Computed values

Crystal  Space group  System  Method  Remark  Result  lab value
silver copper sulfide (AgCuS)  No. 62  -  PET-OMAD-S+D3(BJ) (machine-learned potential)  doubtful: it relaxed to a cell whose proportions differ from the given one's by over 8%  mean atomic volume 16 Å³ per atom  AgCuS (Pmc21): volume 17.58 Å³/atom (13 K, diffraction)
BiSb3Se3Te3  R3m  -  SevenNet-0+D3(BJ) (machine-learned potential)  -  compression modulus 43 GPa  -
SnBiSbTe$_{4}$  -  two-dimensional structure  BLYP  doubtful  CBM depth below vacuum 4.2 eV  -
Mg$_{5}$Ge$_{3}$H  No. 140  -  PBE  -  mean atomic volume 18 Å³ per atom  -
FeGeSiO$_{6}$  No. 3  -  MACE-MPA-0 (machine-learned potential)  without LO-TO splitting  ω$_{max}$(Γ) 978 cm^-1  -
Pb2HfTiO6  I4mm  -  PBEsol  -  enthalpy of formation -2.5 eV per atom  -
WGa$_{2}$ intermetallic  No. 194  -  PBEsol  -  calculated band gap 0.0 eV  -
potassium lanthanum ruthenium oxide (KLaRu$_{2}$O$_{6}$)  No. 44  -  MACE-MPA-0 (machine-learned potential)  -  enthalpy of formation -1.8 eV per atom  -